{"formula": "HfNb5", "sg": "Cmmm, no. 65", "xc": "r²SCAN", "density [g/cm³]": 9.54, "energy above competing phases [meV/atom]": 37, "cohesive energy [eV/atom]": 6.37, "states at Fermi level [per eV per atom]": 1.34}
{"formula": "La3BiTe2", "sg": "P-3m1", "xc": "r²SCAN", "shear modulus [GPa]": 28, "Young's modulus [GPa]": 72}
{"formula": "NaBaSi", "sg": "Cmcm, no. 63", "xc": "r²SCAN+rVV10", "bulk modulus [GPa]": 20}
{"formula": "In2Te2Se", "sg": "Cc, no. 9", "xc": "r²SCAN+rVV10", "density [g/cm³]": 5.52, "energy above competing phases [meV/atom]": 11, "cohesive energy [eV/atom]": 3.09}
{"formula": "SrMnF6", "sg": "R-3", "xc": "r²SCAN+U", "remark": "the magnetic order is undecided", "magnetic moment [μB per atom]": 0.38}
{"formula": "cubic BAs", "xc": "r²SCAN+U+rVV10", "shear modulus [GPa]": 138, "Young's modulus [GPa]": 313, "expt.": "shear modulus = 128 GPa (zincblende, single crystal, averaged), Young's modulus = 388 GPa (cubic, single crystal)"}
{"formula": "K5AuI4", "sg": "I4/mmm, no. 139", "case": "temperature: 600, bands: hse06, doping: 19", "xc": "Boltzmann transport with scattering in proportion to the density of states (r²SCAN's bands fitted to HSE06's, with spin-orbit coupling)", "Seebeck coefficient with 10¹⁹ electrons per cm³ at 600 K, with scattering in proportion to the density of states [μV/K]": -380, "Seebeck coefficient with 10¹⁹ holes per cm³ at 600 K, with scattering in proportion to the density of states [μV/K]": 541}
{"formula": "Sc2SiSe", "sg": "Cmcm, no. 63", "xc": "Boltzmann equation in r²SCAN", "mean width of the phonons, as a share of their frequency, in r2SCAN at 300 K [%]": 0.6}
{"formula": "cubic Y2O3", "xc": "MPB, on r²SCAN with the gap of HSE06", "shortest wavelength at which a waveguide's dispersion is anomalous [nm]": 591}
{"formula": "Bi2S3", "sg": "Pnma, no. 62", "xc": "Boltzmann equation in r²SCAN+rVV10", "share of the lattice thermal conductivity that is tunnelling between modes at 300 K by the Boltzmann equation in r2SCAN [%]": 17.35, "mean width of the phonons, as a share of their frequency, at 300 K by the Boltzmann equation in r2SCAN [%]": 4.20, "mean lattice thermal conductivity at 300 K by the Boltzmann equation in r2SCAN [W/(m K)]": 1.38, "expt.": "thermal conductivity = 0.021 W/(cm K), or 2.1 W/(m K)"}
{"formula": "Ca4In2N", "sg": "I41/amd", "xc": "r²SCAN", "magnetic moment [μB per atom]": 0.00}
{"formula": "Fe5Ir3", "sg": "Cmmm", "case": "(221) surface", "xc": "r²SCAN+rVV10", "surface energy [J/m²]": 2.81}
{"formula": "RbNaCd3O4", "sg": "Cm, no. 8", "xc": "r²SCAN", "formation energy [eV per atom]": -1.28}
{"formula": "RhAs", "sg": "Pnma, no. 62", "xc": "LDA", "volume [Å³ per atom]": 15.0, "expt.": "volume = 15.09 Å³/atom (diffraction)"}
{"formula": "AgCuZnGeTe4", "sg": "I-4", "xc": "HSE06", "computed least direct gap [eV]": 0.37, "computed band gap with spin-orbit coupling [eV]": 0.13}
{"formula": "Mg3HgTe4", "sg": "I-42m", "case": "temperature: 900, bands: hse06, carriers: holes, doping: 19", "xc": "strained cells' levels (r²SCAN, without spin-orbit coupling)", "holes' deformation potential [eV]": 1.0}